Simulation summary

Compound & Symmetry & Case & Theory & Remark & Result & measured \\
\hline
MgCu$_2$SiSe$_4$ & Pmn2$_1$, No. 31 & substitutional Pb on the Cu site, 1 in 8 & r2SCAN+SOC & - & calculated width of the largest electronic gap close to E$_F$ 0.902 eV; calculated energy gap between occupied and unoccupied states 0.000 eV & - \\
Ga$_3$AlNP$_3$ & P3m1, No. 156 & - & HSE06 & - & calculated width of the largest electronic gap close to E$_F$ 0.308 eV; calculated energy gap between occupied and unoccupied states 0.308 eV & - \\
Ga$_3$AlP$_3$Sb & Pmm2, No. 25 & neutral Ga-on-Sb antisite, 32-atom cell & r2SCAN+D4 & doubtful: the moment doesn't fit the electron count, so bands are partly filled on this k-mesh & calculated width of the largest electronic gap close to E$_F$ 0.335 eV; calculated energy gap between occupied and unoccupied states 0.000 eV & - \\
Ca$_2$ZnO$_3$ & Immm, No. 71 & neutral Ca-on-Zn antisite, 30-atom cell & PBEsol+D3(BJ) & - & calculated width of the largest electronic gap close to E$_F$ 3.171 eV; calculated energy gap between occupied and unoccupied states 3.171 eV & - \\
K$_3$PdH$_5$ & P4/mbm, No. 127 & - & r2SCAN0 & - & calculated width of the largest electronic gap close to E$_F$ 5.088 eV; calculated energy gap between occupied and unoccupied states 5.088 eV & - \\
stannite copper cadmium germanium selenide & - & substitutional Pb on the Ge site, 1 in 8 & r2SCAN0 & - & calculated width of the largest electronic gap close to E$_F$ 1.432 eV; calculated energy gap between occupied and unoccupied states 1.432 eV & undoped Cu2CdGeSe4 (α, stannite type, I-42m): band gap = 1.2 eV \\
Ruddlesden–Popper Sr$_3$Ti$_2$O$_7$ & I4/mmm, No. 139 & substitutional In on the Ti site, 1 in 8 & HSE06 & - & calculated width of the largest electronic gap close to E$_F$ 3.016 eV; net spin magnetization integrated over the cell 1 μ_B; maximum local spin moment 0.330 μ_B & undoped Sr3Ti2O7 (I4/mmm): band gap = 3.44 eV (powder, 295 K, diffuse reflectance) \\
InAl$_2$BN$_4$ & P$\bar{4}$2m, No. 111 & neutral Li at an interstitial site, 64-atom cell & HSE06 & - & calculated width of the largest electronic gap close to E$_F$ 3.258 eV; calculated energy gap between occupied and unoccupied states 0.000 eV & - \\
WCl$_2$Br$_2$ & Immm, No. 71 & neutral W-on-Br antisite (site 1 of 2), 30-atom cell & B3LYP & doubtful & calculated width of the largest electronic gap close to E$_F$ 1.040 eV; calculated energy gap between occupied and unoccupied states 1.040 eV & - \\
CdHgSTe & I212121 & neutral Hg-on-S antisite, 32-atom cell & HSEsol & - & calculated width of the largest electronic gap close to E$_F$ 0.388 eV & - \\
Ca$_2$MgO$_3$ & P$\bar{3}$m1, No. 164 & substitutional Cu on the Mg site, 1 in 4 & DD-RSH-CAM & doubtful & calculated width of the largest electronic gap close to E$_F$ 7.163 eV & - \\
Zn$_2$PBr & I$\bar{4}$2d, No. 122 & neutral P-on-Br antisite, 32-atom cell & HISS & - & calculated width of the largest electronic gap close to E$_F$ 2.491 eV; calculated energy gap between occupied and unoccupied states 0.000 eV; maximum local spin moment 0.548 μ_B & - \\